| Formula | Space group | System | Functional | Remark | Result | observed |
|---|---|---|---|---|---|---|
| Sc$_2$O$_2$Se | P$\bar{3}$m1 | uniaxial strain ε = -2% along [0001] | DFT-r2SCAN | - | lowest zone-center optical phonon frequency (negative if imaginary) 159.1 cm⁻¹ | - |
| LuGaCO | R-3m | - | DFT-PBEsol | - | theoretical direct gap E$_g$,dir 1.448 eV | - |
| Ag$_3$CuAl$_4$ | P4/mmm | - | DFT-PBEsol | without LO-TO splitting | highest-frequency Γ mode without LO–TO splitting 263 cm⁻¹ | - |
| WNi$_3$MgZn | I4/mmm | - | r2SCAN+rVV10 | - | volume 12.5 Å3/atom | - |
| Mg$_6$La$_4$CdAg | Fmm2 | - | DFT-r2SCAN | without LO-TO splitting | highest-frequency Γ mode without LO–TO splitting 249 cm⁻¹ | - |
| NbAgAu | P63/mmc | - | DFT-r2SCAN | - | mass per unit volume 12.85 g cm⁻³; mean NN distance 2.705 Å; a 4.670 Å; lattice constant c 5.445 Å; avg. NN distance at the Au site (11 neighbors) 2.878 Å | - |
| LaNiAs | I4$_1$md | - | DFT-HSE06 | - | theoretical VBM–CBM gap 0.00 eV | - |
| Ga2AlTe3 | C2/m | -2.4% uniaxial strain along [010] | PET-OMat-S+D3(BJ) (machine-learned potential) | - | volume 29.7 Å3/atom | - |
| SrPdF$_6$ | Fm$\bar{3}$m | +2% (001) biaxial strain | PET-MAD-S 1.6 (machine-learned potential) | - | lowest zone-center optical phonon frequency (negative if imaginary) -80.32 cm⁻¹ | - |
| Ti$_2$ZnGa | P4/mmm | - | HSEsol | - | Debye temperature from elastic constants 397.8 K | - |
| B2 IrAl | Pm-3m | -1.5% uniaxial strain along [001] | DFT-HSE06 | - | theoretical VBM–CBM gap 0.00 eV | - |
| SnPbCd2SeTe3 | Pm | - | DD-r2SCANH | - | theoretical VBM–CBM gap 1.34 eV | - |
| KInSe$_2$ | P$\bar{3}$m1 | - | rev-vdW-DF2 | without LO-TO splitting | highest-frequency Γ mode without LO–TO splitting 191 cm⁻¹ | - |
| NaLi$_2$BiBr$_6$ | R$\bar{3}$ | - | MS1 | - | theoretical direct gap E$_g$,dir 3.787 eV | - |
| Ca3MgAsSe2Cl | Immm | - | DFT-PBEsol | - | bulk modulus 49 GPa | - |
| Ce$_2$N$_2$Se | P$\bar{3}$m1 | - | DFT-r2SCAN | - | volume 18.7 Å3/atom | - |
| AgPO$_3$ | C2/m | - | DFT-PBEsol | - | volume 10.9 Å3/atom | AgPO3 (P21/c): volume 13.24 Å³/atom (293 K, diffraction) |
| AgAlTe$_2$ | I$\bar{4}$2d | - | HLE16 | - | ε$_∞$ (isotropic average) 6.185; long-wavelength index of refraction (isotropic average) 2.487 | - |
| TiMn$_2$S$_6$ | P$\bar{3}$m1 | - | r2SCAN+rVV10 | doubtful | lowest zone-center optical phonon frequency (negative if imaginary) 28.79 cm⁻¹ | - |
| Sn$_2$Pb$_3$Si$_3$ | Cmm2 | -1% (001) biaxial strain | DFT-HSE06 | - | volume 30.4 Å3/atom | - |
| TaRu3Al2 | P4/mmm | - | DFT-r2SCAN | - | volume 14.2 Å3/atom | - |
| ZnCdAt4 | P2221 | +1.8% shear strain between [010] and [001] | DFT-PBEsol | - | lowest zone-center optical phonon frequency (negative if imaginary) 17.12 cm⁻¹ | - |
| BaHfIrAl | F$\bar{4}$3m | - | DFT-HSE06 | - | volume 20.2 Å3/atom | - |
| HfRu$_2$Si$_2$ | I4/mmm | - | DFT-r2SCAN | - | near-Fermi-level density of states (DOS, window half-width ≈ 0.2 eV) 0.301 states/eV per atom | - |
| NaClF | I4/mmm | - | DFT-HSE06 | - | theoretical direct gap E$_g$,dir 3.670 eV | - |
| ScGe | Cmcm | +1.6% (001) biaxial strain | DFT-HSE06 | - | lowest zone-center optical phonon frequency (negative if imaginary) 110.3 cm⁻¹ | - |
| Mg$_2$NiO$_3$ | Immm | -1.5% axial strain along [100] at fixed cross-section | OFR2 | - | magnetic moment 0.00 Bohr magnetons per atom | - |
| CV$_2$ | P$\bar{3}$m1 | - | GFN1-xTB (tight binding) | without LO-TO splitting | highest-frequency Γ mode without LO–TO splitting 424 cm⁻¹ | - |
| BaSrMg$_2$SeS$_3$ | Pmm2 | - | optB88-vdW | - | volume 25.5 Å3/atom | - |
| CsLi2Bi | Pmmn | - | SevenNet-0 (machine-learned potential) | - | volume 33.5 Å3/atom | - |
| Y$_2$In | P6$_3$/mmc | uniaxial strain ε = -1.2% along [1$\bar{1}$00] | PET-OMat-S (machine-learned potential) | - | strain-induced change in total energy 0.736 meV/atom; tension-positive uniaxial stress -0.717 GPa | - |
| Ni$_2$CuAl$_4$ | I4/mmm | - | DFT-PBEsol | - | near-Fermi-level density of states (DOS, window half-width ≈ 0.2 eV) 0.335 states/eV per atom | - |